Computed values

PET-MAD-S 1.6+D3(BJ) (machine-learned potential) gives HfRuI$_2$Br$_4$ in #12 an atomic volume of 30.8 A^3/atom.
HSEsol+SOC predicts that melonite (nickel ditelluride) has an atomic volume of 22.0 A^3/atom. When it is measured, the volume is 22.94 Å³/atom (diffraction).
r2SCAN gives TiFe2Al in Fm-3m an atomic volume of 12.1 A^3/atom.
r2SCAN predicts that NbW in P4/nmm has an atomic volume of 16.8 A^3/atom.
r2SCAN gives ScTeSe in #8 an atomic volume of 24.6 A^3/atom.
LDA predicts that tin monoxide in #198 has an atomic volume of 17.1 A^3/atom. When SnO (P4/nmm) is measured, the volume is 18.13 Å³/atom (296 K, diffraction).
r2SCAN gives Na2ThP2 in P-3m1 an atomic volume of 24.6 A^3/atom.
r2SCAN gives AuBiS$_2$ in #166 (+1.5% biaxial strain in the (0001) plane) an atomic volume of 29.2 A^3/atom.
PET-OMat-S (machine-learned potential) gives GaIn$_4$As$_3$P$_2$ in #160 (at 3 GPa) an atomic volume of 25.9 A^3/atom.
PBEsol predicts that PtAu$_2$ in #164 has an atomic volume of 16.2 A^3/atom.
r2SCAN+D3(BJ) predicts that HgGaBr4 in P-1 (at 1.5 GPa) has an atomic volume of 28.6 A^3/atom.
Stillinger-Weber (force field) gives wurtzite ZnSe in P63mc (+1% uniaxial strain along [1-100]) an atomic volume of 22.9 A^3/atom. In the lab, unstrained ZnSe (P63mc) shows a volume of 22.39 Å³/atom (diffraction).
r2SCAN gives NbVW in Imma an atomic volume of 16.2 A^3/atom.
PBEsol gives Ni$_7$Ge in #225 (+1.2% biaxial strain in the (001) plane) an atomic volume of 10.8 A^3/atom.
r2SCAN gives MgIn2Se4 in I-42m an atomic volume of 28.7 A^3/atom.
r2SCAN+rVV10 gives W$_2$Al in #164 an atomic volume of 15.3 A^3/atom.
HSE06 gives AlGaAsSb in Cc an atomic volume of 25.9 A^3/atom.
r2SCAN gives RbAg$_2$RhF$_6$ in #148 (+0.8% biaxial strain in the (11-20) plane) an atomic volume of 16.6 A^3/atom.
PBEsol predicts that KNa$_2$POS$_3$ in #8 (at 1 GPa) has an atomic volume of 20.8 A^3/atom.
PET-OMat-S (machine-learned potential) gives Ba4SbI5 in C2/m an atomic volume of 53.8 A^3/atom.
PBEsol predicts that ScBi$_2$SbS$_6$ in #1 has an atomic volume of 25.4 A^3/atom.
PBEsol predicts that distrontium germanide in #225 has an atomic volume of 36.2 A^3/atom. As measured, Sr2Ge (Pnma) has a volume of 33.67 Å³/atom (diffraction).
HSE06 gives rock-salt bismuth monoselenide an atomic volume of 28.3 A^3/atom. As measured, it has a volume of 26.87 Å³/atom (diffraction).
LDA gives HgSc₄As₄Se in R3m an atomic volume of 27.0 A^3/atom.